DFT results

| Compound | Space group | Case | measured | Functional | Remark | Result |
|---|---|---|---|---|---|---|
| tetragonal indium(III) phosphate | I41/amd | substitutional cadmium impurity at the indium site (Cd_In), 1 in 6 | - | DFT (r2SCAN) | - | lattice constant a 6.721 Å; lattice constant c 5.932 Å; mean distance from the doped site to its 8 nearest neighbours 2.323 Å; change in volume per atom 1.457 % |
| monoclinic HfCu8In3 | Cm | substitutional silver impurity at the indium site (Ag_In) (next to 12 Cu, 3 Hf and 1 In), 1 in 9 | - | DFT (r2SCAN) | - | lattice constant a 8.579 Å; lattice constant b 4.950 Å; lattice constant c 8.624 Å; mean distance from the doped site to its 16 nearest neighbours 2.905 Å; change in volume per atom -0.747 % |
| Sr2IrCuO6 | I4/m | - | - | DFT (r2SCAN) | not the ground state | lattice constant a 5.393 Å; lattice constant c 8.400 Å; density 7.164 g/cm³; mean distance to the nearest neighbour 2.069 Å; shortest distance between two atoms 1.935 Å |
| beta-vanadium(V) oxide | - | - | a = 7.114 Å (beta, monoclinic high-pressure polymorph, powder, crystal structure data from earlier work, on the paper's own axes) | r²SCAN+D3(BJ) | - | lattice constant a 6.267 Å; lattice constant b 3.535 Å; lattice constant c 7.088 Å |